Simulation summary

ordered Ge$_{0.75}$Si$_{0.25}$ in P3m1, No. 156 by PET-MAD-S 1.6 (machine-learned potential) → average volume per atom 22.1 Å³/atom
Al$_{3}$PAs$_{2}$ in Cmc2$_{1}$, No. 36, uniaxially strained by +3% along [010] by PET-OMat-S (machine-learned potential) → average volume per atom 22.9 Å³/atom
γ-GeTe in Pnma by rev-vdW-DF2 → average volume per atom 27.0 Å³/atom; vs lab value: GeTe (Fm-3m): volume = 27.16 Å³/atom (diffraction)
InBiO$_{2}$Se in I4mm, No. 107 by PBE → average volume per atom 18.2 Å³/atom
InAlSc$_{2}$N$_{4}$ in Imma, No. 74, at 9 gigapascals by PET-OMat-S (machine-learned potential) → average volume per atom 10.8 Å³/atom
ordered Ba$_{0.5}$Sr$_{0.5}$O$_{2}$ in I422, No. 97 by MACE-MPA-0 (machine-learned potential) → average volume per atom 15.6 Å³/atom
Pb$_{4}$AuRh in I422, No. 97 by PET-OMat-S (machine-learned potential) → average volume per atom 24.7 Å³/atom
TiZnCdSe$_{4}$ in I$\bar{4}$, No. 82 by PET-OMAD-S (machine-learned potential) → average volume per atom 25.3 Å³/atom
SnO2 in P6222 by PBE+D3(BJ) → average volume per atom 23.0 Å³/atom; vs lab value: SnO2 (P42/mnm): volume = 11.92 Å³/atom (diffraction)
PbAs$_{2}$S$_{4}$ in Pnma, No. 62 by PBE → average volume per atom 23.5 Å³/atom; vs lab value: volume = 23.16 Å³/atom (diffraction)
tantalum trialuminide in I4/mmm, No. 139 by PBEsol → average volume per atom 15.6 Å³/atom
hcp copper, (0001) biaxial strain, ε = -1% by EAM (force field) → average volume per atom 11.6 Å³/atom; vs lab value: unstrained Cu (Fm-3m): volume = 11.81 Å³/atom (diffraction)